Ru2SnPb3O9 (space group P4/mmm), +1% biaxial strain in the (110) plane; SevenNet-0 (machine-learned potential); cell volume per atom: 13.4 Å³ per atom
A15 GaMo3, at 1.5 GPa; DFT (PBE); cell volume per atom: 15.2 Å³ per atom [measured: GaMo3 (Pm-3n) at ambient pressure: volume 15.11 Å³/atom (300 K, diffraction)]
Al3ScN4 (space group Pm-3m); MACE-MPA-0+D3(BJ) (machine-learned potential); cell volume per atom: 9.2 Å³ per atom
Nb2Pb4O9 (space group P-3m1), at 2 GPa; SCAN; cell volume per atom: 15.5 Å³ per atom
In2Ga5AlP8 (space group P3m1), +2% uniaxial strain along [1-100]; GFN1-xTB (tight binding); cell volume per atom: 23.3 Å³ per atom
L10 FeNi (space group P4/mmm); EAM (force field); cell volume per atom: 11.3 Å³ per atom [measured: volume 11.49 Å³/atom (diffraction)]
half-Heusler CoTiAs, at 10 GPa; r2SCAN+rVV10; cell volume per atom: 13.6 Å³ per atom
Sn2LuKO6 (space group Amm2), at 1.5 GPa; r2SCAN meta-GGA; cell volume per atom: 13.1 Å³ per atom
L10 CuNi; r2SCAN meta-GGA; cell volume per atom: 10.9 Å³ per atom
CuAu-ordered GaInSb2 (space group P-4m2); DFT-LDA; cell volume per atom: 30.7 Å³ per atom
KO (space group P-62m); PET-OMat-S (machine-learned potential); cell volume per atom: 18.9 Å³ per atom [measured: KO (Cmce): volume 19.10 Å³/atom (diffraction)]
Pb2SSe (space group R-3m); PW91; cell volume per atom: 28.9 Å³ per atom
ZnMg3O4 (space group P-43m); PET-OMat-S (machine-learned potential); cell volume per atom: 12.3 Å³ per atom
K3Rb2Cl5 (space group C2/m), -1.2% biaxial strain in the (010) plane; DFT (PBEsol); cell volume per atom: 26.9 Å³ per atom
zinc-blende SiGe (space group F-43m); DFT (PBE); cell volume per atom: 21.9 Å³ per atom
γ-CuTi, +1.5% biaxial strain in the (110) plane; EAM (force field); cell volume per atom: 15.1 Å³ per atom [measured: unstrained CuTi (P4/nmm): volume 14.22 Å³/atom (diffraction)]